Simulation summary

Within SCAN+rVV10, Sn2ZrTe6 (space group R-3, rhombohedral) is found to have a volume per atom of 31.6 A^3/atom.
Within PET-MAD-S 1.6 (machine-learned potential), Au2ThRb2Te4 (space group C2/m, monoclinic) is found to have a volume per atom of 36.9 A^3/atom.
Mo2Si3C5 (space group R3m, rhombohedral) was studied in HISS, where its volume per atom equals 11.1 A^3/atom.
Au2Hf (space group I4/mmm, tetragonal) was studied in OFR2, where its volume per atom equals 17.9 A^3/atom.
TlKH2F4 (space group I422, tetragonal) was studied in vdW-DF2, where its volume per atom equals 15.3 A^3/atom.
In the lab, AgSbF6 (Ia-3) at ambient pressure shows a volume of 14.70 Å³/atom (diffraction). Within PBEsol, AgSbF6 (space group R-3, rhombohedral) (at 12 gigapascals) (remark: doubtful) is found to have a volume per atom of 12.1 A^3/atom.
Within HSE06, InGa5N6 (space group P3m1) is found to have a volume per atom of 12.0 A^3/atom.
HfMnAu4 (space group P4/mmm) (at 8 GPa) was studied in HSE12s, where its volume per atom equals 17.1 A^3/atom.